Simulation summary

At the SevenNet-l3i5 (machine-learned potential) level, BaTiO3 (Pm-3m) (on the lattice of PbTiO3) shows a bulk elastic modulus of 201 GPa. In experiments on unstrained BaTiO3 (cubic perovskite, Pm-3m), the bulk modulus is 200 GPa.

According to PET-MAD-S 1.6 (machine-learned potential), Ge2BiSb3Te8 (R3m) has a bulk elastic modulus of 44 GPa.

At the PET-OMAD-S (machine-learned potential) level, monoclinic CPb₃ (Pm) shows a bulk elastic modulus of 20 GPa.

According to rigid-ion Morse (force field), hexagonal ordered Ba₀.₅Ca₀.₅O (P-6m2) has a bulk elastic modulus of 77 GPa.

According to MACE-MPA-0 (machine-learned potential), RbNaH2O2 (Pm) has a bulk elastic modulus of 13 GPa.

At the DFT-PBE level, cubic intermetallic TiPtAl₂ (Fm-3m) shows a bulk elastic modulus of 141 GPa.

At the DFT-PBEsol level, AuCu I shows a bulk elastic modulus of 171 GPa. As measured, AuCu (alloy, Fm-3m) has a bulk modulus of 163 GPa ((C11+2C12)/3 from measured elastic constants).

At the DFT-PBEsol level, orthorhombic GaAlAsBi (I2₁2₁2₁) shows a bulk elastic modulus of 54 GPa.

According to DFT-PBEsol, cubic Re₃MoO₁₂ (rhenium molybdenum oxide) (Im-3m) has a bulk elastic modulus of 253 GPa.

At the PET-OMAD-S (machine-learned potential) level, trigonal ordered Cd₀.₂₅Zn₀.₇₅Se (P3m1) shows a bulk elastic modulus of 58 GPa.

According to DFT-PBEsol, bcc potassium has a bulk elastic modulus of 4 GPa. When K (Im-3m) is measured, the bulk modulus is 3.33 GPa (cubic, 298 K).

According to SevenNet-0 (machine-learned potential), YRuBi (F-43m) has a bulk elastic modulus of 84 GPa.

At the MACE-MPA-0 (machine-learned potential) level, Ni4Ti3Al (Im-3m) shows a bulk elastic modulus of 142 GPa.

At the DFT-PBE level, AuCu3-type ScIn3 (Pm-3m) shows a bulk elastic modulus of 56 GPa.

At the DFT-PBEsol level, cubic cadmium sulfide (F-43m) (in the unit cell of CdSe) shows a bulk elastic modulus of 32 GPa. In the lab, unstrained CdS (hexagonal, P63mc) shows a bulk modulus of 59 GPa (293 K, polycrystal average from single-crystal data).

At the Stillinger-Weber (force field) level, orthorhombic ordered ZnS₀.₆Se₀.₂Te₀.₂ (C222) shows a bulk elastic modulus of 81 GPa.

At the PBE+D3(BJ) level, trigonal hafnium ditelluride (P-3m1) shows a bulk elastic modulus of 33 GPa.

According to PET-OMat-S (machine-learned potential), orthorhombic AsNbO₄ (Cmmm) has a bulk elastic modulus of 145 GPa.

According to SevenNet-l3i5 (machine-learned potential), MgZnO2 (P3m1) has a bulk elastic modulus of 120 GPa.

At the MACE-MPA-0+D3(BJ) (machine-learned potential) level, AsSbCl3I3 (P3) shows a bulk elastic modulus of 6 GPa.

At the MACE-MPA-0 (machine-learned potential) level, orthorhombic ZrP₂S₆ (Fdd2) shows a bulk elastic modulus of 8 GPa.

According to PET-OMat-S (machine-learned potential), Cu3Au-type TaIr₃ has a bulk elastic modulus of 308 GPa.

According to PET-MAD-S 1.6 (machine-learned potential), rhombohedral Hf₅C₂N₃ (R-3m) has a bulk elastic modulus of 219 GPa.

At the DFT-PBEsol level, orthorhombic B₃P₂As (Imm2) shows a bulk elastic modulus of 160 GPa.